Computed values

FeCeGe₂ (space group Cmcm, No. 63) by HSE12s (remark: doubtful: it relaxed to a cell whose proportions differ from the given one's by over 8%) → volume 17.7 Å³/atom
Ru₂Ge₃ (space group R3̄c, No. 167), (101̄0) plane strained biaxially by -0.5% by MACE-MPA-0 (machine-learned potential) → volume 16.8 Å³/atom [measured: unstrained Ru2Ge3 (Pbcn): volume 14.68 Å³/atom (diffraction)]
ZrGe₂SSe₅ (space group Cm, No. 8) by HSE06+D3 → volume 24.5 Å³/atom
Sc5Ru4In (space group P4/mmm) by PBEsol → volume 17.1 Å³/atom
C₆H₁₇AsN₂O₅ (space group P1̄, No. 2) by rVV10 (remark: doubtful: the cell isn't fully relaxed) → volume 8.3 Å³/atom [measured: volume 8.40 Å³/atom (120 K, diffraction)]
HgPbTe₂ (space group P4/mmm, No. 123) by PET-OMat-S (machine-learned potential) → volume 31.8 Å³/atom
CaCu5-type Co₅La by MACE-MPA-0 (machine-learned potential) → volume 14.6 Å³/atom [measured: volume 14.96 Å³/atom (diffraction)]
ZnCoIr₂ (space group C2/m, No. 12), all spins aligned parallel by PBEsol → volume 13.1 Å³/atom
WZnCa₂O₆ (space group Fm3̄m, No. 225) by PET-OMAD-S (machine-learned potential) → volume 12.0 Å³/atom
gamma-SnCu₃, under 8 GPa by PBEsol → volume 13.2 Å³/atom [measured: SnCu3 (Cmcm) at ambient pressure: volume 14.29 Å³/atom (293 K, diffraction)]
PtSn₂S₃Se₃ (space group P3m1, No. 156), (0001) plane strained biaxially by -1.6% by rev-vdW-DF2 → volume 22.6 Å³/atom
wolframite nickel tungsten oxide by WC → volume 10.5 Å³/atom [measured: volume 10.65 Å³/atom (diffraction)]
Sb₄TeSe₃Cl₄ (space group P3m1, No. 156) by rVV10 → volume 29.5 Å³/atom
U4Ir4TlIn (space group P4/m), +2.25% biaxial strain in the (001) plane by r2SCAN (remark: doubtful) → volume 21.7 Å³/atom
ordered In₀.₂₅Al₀.₆₂₅Ga₀.₁₂₅Te₀.₅S₀.₅ (space group Cm, No. 8), (100) plane strained biaxially by +3.6% by PET-OMAD-S+D3(BJ) (machine-learned potential) → volume 25.3 Å³/atom
RhHfP (space group Pnma, No. 62), (001) plane strained biaxially by -1.5% by HSE03 → volume 14.6 Å³/atom